DFT results

PBEsol+D3(BJ) run on rhombohedral Mg2Cd5Te7 in #160 finished: computed band gap = 0.9 eV
HSE06 run on monoclinic KNaYScS4 in #10 finished: computed band gap = 3.0 eV
HISS run on In4GaN5 in Immm finished: computed band gap = 1.8 eV; vs experiment: Ga0.2In0.8N (alloy, P63mc): band gap 0.98 eV (film, 10 K, photoluminescence)
HSE06 run on D019 WCo3 in #194, +1.5% biaxial strain parallel to (10-10) finished: computed band gap = 0.0 eV
HSE06 run on trigonal ordered Ga0.75Al0.25P0.25As0.75 in #156, +2% biaxial strain parallel to (0001), zero out-of-plane strain finished: computed band gap = 1.4 eV
PBEsol+D3(BJ) run on tetragonal Li2CdSnS4 in #121, -3% biaxial strain parallel to (001) finished: computed band gap = 2.0 eV; vs experiment: unstrained Li2CdSnS4 (Pmn21): band gap 3.26 eV (powder, diffuse reflectance)
HSE12s run on hexagonal AuNiO2 in #194, at the lattice parameters of AuRhO2 finished: computed band gap = 0.0 eV
TM run on alpha-quartz GeO2 in P3121 finished: computed band gap = 3.5 eV; vs experiment: band gap 6.6 eV (hexagonal, quartz type)